Simulation summary

formula	symmetry	system	functional	remark	result	measured
Be2Y2SiO7	P-421m	neutral Be-on-Si antisite, 48-atom cell	r2SCAN	-	computed largest spacing between adjacent energy levels near the Fermi level 5.384 eV; computed occupied-unoccupied gap 0.000 eV	-
MnGa2Se4	I-4	Al substituting for Mn, 1 in 5	r2SCAN+rVV10	-	computed largest spacing between adjacent energy levels near the Fermi level 1.548 eV; computed occupied-unoccupied gap 0.000 eV	undoped MnGa2Se4 (defective chalcopyrite, I-4): band gap = 2.67 eV (single crystal, 0 K, temperature-dependent optical absorption)
Ca1 O4 Sc2	#63	indium atom occupying a calcium lattice site, 1/6 substitution	LAK	-	computed largest spacing between adjacent energy levels near the Fermi level 3.499 eV; computed occupied-unoccupied gap 0.000 eV	-
Al3 Ga5 S3 Se5	#156	-	r2SCAN+D3(BJ)	-	computed largest spacing between adjacent energy levels near the Fermi level 1.362 eV; computed occupied-unoccupied gap 1.362 eV	-
Ge1 La2 Ni1 O6	#12	silicon atom occupying a germanium lattice site, 1/4 substitution	r2SCANh	not the ground state	computed largest spacing between adjacent energy levels near the Fermi level 3.808 eV; computed occupied-unoccupied gap 3.808 eV; total magnetization of the cell 8 μB; maximum local spin moment 1.725 μB	-
Ag3 I4 Li1	#121	neutral silver vacancy (site 1 of 2), calculated in a cell of 32 atoms	HSE06	-	computed largest spacing between adjacent energy levels near the Fermi level 3.161 eV; computed occupied-unoccupied gap 0.000 eV	-
O4 Ti1 Zn2	#95	copper atom occupying a zinc lattice site (6-fold site), 1/8 substitution	BEEF-vdW	doubtful	computed largest spacing between adjacent energy levels near the Fermi level 0.910 eV	undoped O4 Ti1 Zn2 (cubic inverse spinel, Fd-3m): optical gap = 3.44 eV (direct Tauc plot, phase assigned within multiphase powder, diffuse reflectance Tauc plot)
Na1 O3 Ta1	#63	neutral antisite tantalum on the sodium sublattice (4-fold site), calculated in a cell of 40 atoms	LC-ωPBE	doubtful: the moment doesn't fit the electron count, so bands are partly filled on this k-mesh	computed largest spacing between adjacent energy levels near the Fermi level 3.130 eV; computed occupied-unoccupied gap 0.000 eV; total magnetization of the cell 1.5 μB; maximum local spin moment 1.448 μB	undoped Na1 O3 Ta1 (orthorhombic, Pnma): band gap = 4.1 eV (direct)
NaCd2InS4	I-42m	neutral Na-on-In antisite, 32-atom cell	HISS	-	computed largest spacing between adjacent energy levels near the Fermi level 2.196 eV; computed occupied-unoccupied gap 0.034 eV; total magnetization of the cell 2 μB; maximum local spin moment 0.360 μB	-
Ge2 Lu1 O8 Ta1	#82	neutral germanium vacancy (site 1 of 2), calculated in a cell of 24 atoms	HSE06	-	computed largest spacing between adjacent energy levels near the Fermi level 2.745 eV; computed occupied-unoccupied gap 2.745 eV; total magnetization of the cell 4 μB; maximum local spin moment 0.784 μB	-
thortveitite-type In2Si2O7	-	tungsten atom occupying a silicon lattice site, W doping level: 25%	r2SCAN+rVV10	-	computed largest spacing between adjacent energy levels near the Fermi level 3.088 eV; computed occupied-unoccupied gap 0.000 eV	-
FrRb2Br3	P-3m1	neutral Br vacancy (next to 3 Fr and 3 Rb), 24-atom cell	PBEsol	doubtful: the moment doesn't fit the electron count, so bands are partly filled on this k-mesh	computed largest spacing between adjacent energy levels near the Fermi level 3.397 eV; computed occupied-unoccupied gap 0.000 eV	-
orthorhombic ZnSiN2	Pna21	B substituting for Zn, 1 in 8	r2SCAN+D4	-	computed largest spacing between adjacent energy levels near the Fermi level 3.017 eV; computed occupied-unoccupied gap 0.206 eV	-
wolframite-type NiMoO4	P2/c	Hf substituting for Ni, 1 in 4	HSE06	not the ground state; doubtful	computed largest spacing between adjacent energy levels near the Fermi level 1.674 eV; computed occupied-unoccupied gap 0.641 eV; total magnetization of the cell 4 μB; maximum local spin moment 1.700 μB	undoped NiMoO4 (P2/c): band gap = 1.7 eV (polycrystal, 295 K, optical reflectance edge)
Br1 In1 O4 Sb2	#123	chlorine atom occupying a bromine lattice site, 1/4 substitution	r2SCAN	-	computed largest spacing between adjacent energy levels near the Fermi level 1.372 eV; computed occupied-unoccupied gap 1.372 eV	-
Cl6 K3 Y1	#148	oxygen atom occupying a chlorine lattice site, 1/24 substitution	PBEsol	doubtful	computed largest spacing between adjacent energy levels near the Fermi level 3.678 eV	-